With DFT-r2SCAN, we obtain for monoclinic Co1 Nb2 Ru5 Ta2 (Cm) (Cm atomic arrangement with 60% mixed pairs) a lattice constant a of 14.22 Å, a lattice constant b of 4.205 Å, a lattice constant c of 5.359 Å, a density of 12.29 g/cm³ and a mean distance to the nearest neighbour of 2.604 Å. With DFT-r2SCAN, we obtain for rhombohedral Al1 In4 N4 Sb1 (R3m) a lattice constant a of 3.380 Å, a lattice constant c of 53.44 Å, a density of 6.256 g/cm³, a mean distance to the nearest neighbour of 2.146 Å, a shortest distance from Al to its first shell of neighbours of 1.859 Å and a longest distance from Al to its first shell of neighbours of 2.021 Å. With DFT-PBEsol, we obtain for tetragonal Ge2 Mn1 Ni1 Sr1 (I-4m2) a lattice constant a of 4.131 Å, a lattice constant c of 10.50 Å, a density of 6.421 g/cm³, a mean distance to the nearest neighbour of 2.569 Å, a shortest distance from Ge to its first shell of neighbours of 2.401 Å and a longest distance from Ge to its first shell of neighbours of 2.401 Å. Calculations on orthorhombic AgCNS (biaxial ε∥ = +2%, (001) plane) with DFT-r2SCAN yield a lattice constant a of 7.079 Å, a lattice constant b of 11.47 Å, a lattice constant c of 3.991 Å, a density of 3.400 g/cm³, a mean distance to the nearest neighbour of 1.541 Å and a shortest distance from S to its first shell of neighbours of 1.646 Å. Measurements on AgCNS (Pnnm) find a = 7.043, b = 11.219, c = 4.083 Å (diffraction, on the paper's own axes). Measurements on unstrained AgCNS (C2/c) find a density of 3.746 g/cm³. With DFT-r2SCAN, we obtain for monoclinic Cr1 Sc1 W4 (Cm) (pressurized to 6 GPa) a lattice constant a of 10.01 Å, a lattice constant b of 3.106 Å, a lattice constant c of 6.283 Å, a density of 14.94 g/cm³, a mean distance to the nearest neighbour of 2.639 Å and a shortest distance from Sc to its first shell of neighbours of 2.740 Å. With DFT-PBEsol, we obtain for hexagonal Cu2 In3 Ti3 (P-62m) (biaxial ε∥ = +0.8%, (0001) plane) a lattice constant a of 7.190 Å, a lattice constant c of 3.032 Å, a density of 7.525 g/cm³, a mean distance to the nearest neighbour of 2.701 Å, a shortest distance from Ti to its first shell of neighbours of 2.653 Å and a longest distance from Ti to its first shell of neighbours of 3.032 Å. With DFT-HSE06, we obtain for orthorhombic Al2 As1 Ga2 Sb3 (Pmm2) (Pmm2-ordered) a lattice constant a of 4.270 Å, a lattice constant b of 8.541 Å, a lattice constant c of 6.027 Å, a density of 4.787 g/cm³ and a mean distance to the nearest neighbour of 2.565 Å. With DFT-HSE06, we obtain for monoclinic Fe2 K6 O5 (Cm) a lattice constant a of 6.885 Å, a lattice constant b of 11.50 Å, a lattice constant c of 6.698 Å, a density of 2.671 g/cm³, a mean distance to the nearest neighbour of 2.235 Å and a β of the conventional cell of 92.55 °. Calculations on gahnite (ZnAl2O4) with DFT-HSE06 yield a lattice constant a of 8.089 Å, a density of 4.601 g/cm³, a mean distance to the nearest neighbour of 1.919 Å, a shortest distance from Zn to its first shell of neighbours of 1.954 Å and a longest distance from Zn to its first shell of neighbours of 1.954 Å. In experiments on it, a = 8.086 Å (spinel, X-ray diffraction) and the density is 4.62 g/cm³ (gahnite, 298 K, specific gravity). With r2SCAN+D3(BJ), we obtain for trigonal Hf2 Nb1 Se2 Te4 (P3m1) (biaxial ε∥ = +4.5%, (0001) plane) a lattice constant a of 3.957 Å, a lattice constant c of 19.37 Å, a density of 7.071 g/cm³, a mean distance to the nearest neighbour of 2.811 Å, a shortest distance from Hf to its first shell of neighbours of 2.710 Å and a longest distance from Hf to its first shell of neighbours of 2.876 Å. With DFT-PBEsol, we obtain for rhombohedral Cr1 N2 W1 (R3m) (120° spiral magnetic order) a lattice constant a of 2.856 Å, a lattice constant c of 15.80 Å, a density of 11.77 g/cm³ and a mean distance to the nearest neighbour of 2.099 Å. Calculations on tetragonal Al4 Fe1 Ge2 Sc2 (I4/mmm) with DFT-r2SCAN yield a lattice constant a of 4.022 Å, a lattice constant c of 18.86 Å, a density of 4.343 g/cm³ and a mean distance to the nearest neighbour of 2.559 Å. Calculations on tetragonal Au1 Fe1 Y2 (P4/mmm) (biaxial ε∥ = -1.5%, (001) plane) with DFT-PBEsol yield a lattice constant a of 3.355 Å, a lattice constant c of 7.069 Å, a density of 8.987 g/cm³, a mean distance to the nearest neighbour of 2.912 Å, a shortest distance from Au to its first shell of neighbours of 3.059 Å and a longest distance from Au to its first shell of neighbours of 3.534 Å. With DFT-r2SCAN, we obtain for orthorhombic S2 Sc4 Te1 (Cmcm) a lattice constant a of 3.751 Å, a lattice constant b of 12.24 Å, a lattice constant c of 12.49 Å, a density of 4.305 g/cm³, a mean distance to the nearest neighbour of 2.567 Å and a shortest distance from Sc to its first shell of neighbours of 2.486 Å. Calculations on trigonal In3 Pt2 (P-3m1) (under uniaxial strain of -2% in the [11-20] direction) with DFT-r2SCAN yield a lattice constant a of 4.575 Å, a lattice constant c of 5.622 Å, a density of 12.14 g/cm³, a mean distance to the nearest neighbour of 2.740 Å, a shortest distance from Pt to its first shell of neighbours of 2.731 Å and a longest distance from Pt to its first shell of neighbours of 3.271 Å. When unstrained In3 Pt2 (D5_13, P-3m1) is measured, a = 4.53, c = 5.51 Å. Calculations on monoclinic Se8 Sn1 V2 Zr1 (P2/m) (pressurized to 1 GPa) with r2SCAN+D3(BJ) yield a lattice constant a of 6.337 Å, a lattice constant b of 3.611 Å, a lattice constant c of 11.84 Å, a density of 5.783 g/cm³, a mean distance to the nearest neighbour of 2.592 Å and a mean distance from the Sn site to its 6 nearest neighbours of 2.677 Å.